Computed values

| compound | symmetry | system | theory | remark | result | observed |
|---|---|---|---|---|---|---|
| Na<sub>2</sub>MgCl<sub>4</sub> | Cmmm | - | DFT-PBEsol | - | lowest optical phonon frequency at Γ (imaginary shown as negative) 83.15 cm^-1; average ε<sub>∞</sub> 2.516; direction-averaged n(0) 1.586 | Na2MgCl4 (Pbam): refractive index = 1.6 (at 589 nm, greatest principal value) |
| RhNi<sub>7</sub> | Fm-3m | - | DFT-PBEsol | - | bulk elastic modulus 232 GPa | - |
| CuAgGe<sub>2</sub>N<sub>2</sub>O<sub>2</sub> | Pm | - | RS-DDH | - | calculated bandgap energy 2.55 eV | - |
| hexagonal HfB<sub>2</sub> | - | - | DFT-r2SCAN | - | average DOS within approximately ±0.4 eV of the Fermi level 0.093 states/eV per atom; unscreened plasma energy averaged over polarisation directions 4.835 eV; basal-plane Drude plasma energy ħω_p 4.917 eV; Drude plasma energy ħω_p along the c axis 4.667 eV; directionally averaged resistivity–mean free path product 21.69 10⁻¹⁶ Ω m²; basal-plane resistivity scaling figure of merit (ρ<sub>0λ</sub>) 20.97 10⁻¹⁶ Ω m² | - |
| Co<sub>2</sub>N | Pnnm | applied [001]–[100] shear of +3.6% | DFT-HSE06 | - | average DOS within approximately ±0.2 eV of the Fermi level 0.414 states/eV per atom; strain energy per atom 4.597 meV per atom; shearing stress 4.687 GPa | - |
| CaPtSiGe2 | I4mm | +2.4% biaxial strain in the (110) plane | DFT (LDA) | - | calculated bandgap energy 0.00 eV | - |
| orthorhombic BiVO<sub>4</sub> | - | - | DFT-r2SCAN | - | lattice parameter along the a axis 5.023 Å; b 11.98 Å; c 5.307 Å; crystallographic density D<sub>x</sub> 6.739 g/cm^3; average distance from each atom to its closest neighbor 1.820 Å | a = 5.06, b = 12.02, c = 5.332 Å (diffraction, on the paper's own axes), density = 6.57 g/cm³ (pucherite) |
| BiSO | I4/mmm | - | DFT-HSE06 | - | V/N 18.8 Å3/atom | - |
| hexagonal close-packed Al | - | +1.6% [0001] uniaxial strain, lateral dimensions fixed | EAM (force field) | without LO-TO splitting | ω<sub>max</sub>(Γ) 276 cm^-1 | - |
| Mg<sub>3</sub>GeS<sub>4</sub> | I-42m | - | DFT-PBEsol | - | lowest optical phonon frequency at Γ (imaginary shown as negative) 78.12 cm^-1; average ε<sub>∞</sub> 5.489; direction-averaged n(0) 2.343; optical anisotropy Δn (n<sub>e</sub> − n<sub>o</sub>) -0.063 | - |
| Zn<sub>6</sub>MgS<sub>6</sub>Se | R3m | - | PET-OMat-S (machine-learned potential) | - | bulk elastic modulus 65 GPa | - |
| ordered AlP<sub>0.25</sub>As<sub>0.75</sub> | R3m | biaxially strained by -1% in the (0001) plane | DFT-PBEsol | - | calculated minimum direct energy gap 2.082 eV | - |
| SnO<sub>2</sub> | Cc | - | DFT-r2SCAN | - | E<sub>f</sub> -1.39 eV/atom | SnO2 (rutile, P42/mnm): formation enthalpy = -138.8 kcal/mol |
| MgInGa4Se8 | F-43m | - | DFT-PBEsol | without LO-TO splitting | ω<sub>max</sub>(Γ) 277 cm^-1 | - |
| β-NaN<sub>3</sub> | - | - | DFT-r2SCAN | - | average ε<sub>∞</sub> 2.272; direction-averaged n(0) 1.508; optical anisotropy Δn (n<sub>e</sub> − n<sub>o</sub>) 0.404 | electronic permittivity = 2.2, refractive index = 1.38 (in the basal plane), size of the birefringence = 0.36 (at 589 nm) |
| Ga4Se3S5 | P1 | +2.4% biaxial strain in the (001) plane | DFT (LDA) | - | strain energy per atom 4.426 meV per atom; average in-plane stress (tensile positive) 1.367 GPa | - |
| half-Heusler LiAlGe | - | - | DFT (LDA) | - | V/N 17.2 Å3/atom | volume = 17.81 Å³/atom (293 K, diffraction) |
| GaAl<sub>6</sub>N<sub>4</sub>As<sub>3</sub> | R3m | - | DFT (LDA) | - | V/N 14.6 Å3/atom | - |
| InAl2N3 | P-3m1 | +1.6% uniaxial strain along [11-20] | PET-OMat-S (machine-learned potential) | - | strain energy per atom 2.680 meV per atom; uniaxial normal stress (compression negative) 5.399 GPa | - |
| LuZnGa<sub>2</sub> | P4/mmm | - | SevenNet-0 (machine-learned potential) | - | V/N 18.5 Å3/atom | - |
| CaO | P63/mmc | - | r2SCAN+D4 | without LO-TO splitting | ω<sub>max</sub>(Γ) 539 cm^-1 | CaO (Fm-3m): highest zone-centre phonon = 311 cm⁻¹ |
| RbKAg2Te2 | P-3m1 | - | DFT-PBEsol | - | lowest optical phonon frequency at Γ (imaginary shown as negative) 35.73 cm^-1 | - |
| YTlSSe | P-6m2 | - | DFT-r2SCAN | without LO-TO splitting | ω<sub>max</sub>(Γ) 286 cm^-1 | - |
| B2 W<sub>0.5</sub>Mo<sub>0.5</sub> | - | - | AM05 | - | average DOS within approximately ±0.2 eV of the Fermi level 0.518 states/eV per atom; ⟨v<sub>F</sub>⟩ 6.448 10⁵ m/s; ΔE (vs. Cmmm phase) -10.78 meV per atom | - |